Th3ScAs4 (Pm-3m) by PET-MAD-S 1.6 (machine-learned potential) -> shear modulus (Hill average) 55.75 GPa, Young's modulus (Hill average) 139.1 GPa, highest zone-centre vibration of the computed cell 197.5 cm⁻¹, energy of mixing from ThAs and ScAs in the Fm-3m structure 58.83 meV/atom, Poisson's ratio (Hill average) 0.248, longitudinal speed of sound in a polycrystal 4.464 km/s
Mn3Co (Pm-3m) by PET-OMat-S (machine-learned potential) -> transverse speed of sound in a polycrystal 3.549 km/s, elastic Debye temperature 522.5 K
InGaN2 (Cm), neutral vacant Ga site (Va_Ga) (site 2 of 3), 36-atom cell by r2SCAN meta-GGA -> net spin moment of the cell 3 μB, largest spin moment on one atom 0.600 μB
TiSi3C4 (R3m), neutral interstitial Cu (Cu_i), 32-atom cell by DFT (PBEsol) -> largest shift of a host atom 0.141 Å
InAl2AsSb2 (I-4m2), (100) facet, 8.6 Å film by LAK (remark: doubtful: it includes the strain energy of another functional's geometry) -> surface energy 0.56 J/m²
MnP-type chromium phosphide by r2SCAN meta-GGA -> volume 12.0 Å³ per atom; vs experiment: volume = 12.47 Å³/atom (diffraction)
Li6VBr7Cl (I4mm) by PET-OMat-S (machine-learned potential) -> volume 21.8 Å³ per atom
orthorhombic magnesium silicon nitride, neutral vacant Si site (Va_Si), 32-atom cell, from the pure elements by PBE+D3(BJ) (remark: doubtful: it includes the strain energy of another functional's geometry) -> formation energy 11.95 eV
GeSi3O8 (C2) by r2SCAN meta-GGA -> lattice constant a 7.057 Å, lattice constant b 7.053 Å, lattice constant c 6.927 Å
MgZnO2 (P3m1) by PW91 -> formation energy -2.11 eV per atom
thortveitite (Sc2Si2O7) (C2/m) by PET-OMAD-S (machine-learned potential) -> volume 11.5 Å³ per atom; vs experiment: volume = 11.47 Å³/atom (diffraction)
HfSSe (Pm) by HSE06@PBE -> computed widest gap near the Fermi level 1.100 eV, computed gap between filled and empty levels 1.100 eV